Ca6Bi3IBr2 [C2/m] was studied in r2SCAN, where its formation energy from the elements equals -1.5 eV/atom.
AgTeTl [Pnma] (+0.8% equibiaxial strain in (001)) was studied in PET-OMat-S (machine-learned potential), where its volume per atom equals 29 Å^3/atom. Experiment gives unstrained AgTeTl (Pnma) a volume of 27.44 Å³/atom (diffraction).
Within PBEsol, Sc2PdAl6 [P-3m1] is found to have a volume per atom of 17 Å^3/atom.
Be₂Li₂PSb [P4mm] was studied in r2SCAN (remark: doubtful), where its c-axis κ_lat at 300 K equals 2.348 W/m·K.
Within PBEsol, SSe₃TeZn₅ [Cm] (+1% equibiaxial strain in (001)) (remark: without LO-TO splitting) is found to have a highest-frequency Γ mode without LO–TO splitting of 303 cm-1.
Al₅As₂Bi₃ [R3m] was studied in PBEsol, where its volume per atom equals 28 Å^3/atom.
beta-TaNO [P21/c] (-2% biaxial strain in the (001) plane) was studied in DD-r2SCANH, where its calculated Eg (direct) equals 3.375 eV. In the lab, unstrained TaNO (P21/c) shows a smallest direct gap of 2.67 eV (powder, optical).
AuBr₃Na₄ [Cmmm] was studied in PET-OMAD-S (machine-learned potential), where its formation energy from the elements equals -1.2 eV/atom.
Within HSE06, Hg₂MgTe₄Zn [P3m1] (+1.12% [11-20]/[0001] shear strain) is found to have a mean distance to the closest neighbouring atom of 2.766 angstrom, a smallest first-neighbour distance of tellurium of 2.676 angstrom and a largest Te–ligand distance in the first coordination shell of 2.836 angstrom.
GaN₅Sc₄ [I-4] was studied in r2SCAN, where its effective mass of electrons equals 1.90 m_0.
Within r2SCAN+rVV10, Cd₃MgSSe₃ [R3m] (remark: doubtful: it includes the strain energy of another functional's geometry) is found to have a formation energy from the elements of -0.9 eV/atom.
C₂N₂NbZr₃ [Cmmm] was studied in PET-OMAD-S (machine-learned potential), where its G_VRH equals 145.4 GPa, its Hill Young's modulus EH equals 362.5 GPa, its ν_VRH equals 0.246, its isotropic aggregate VP equals 7.664 km s⁻¹, its transverse sound velocity vt of the polycrystalline aggregate equals 4.445 km s⁻¹ and its θD from elastic constants equals 645.0 K.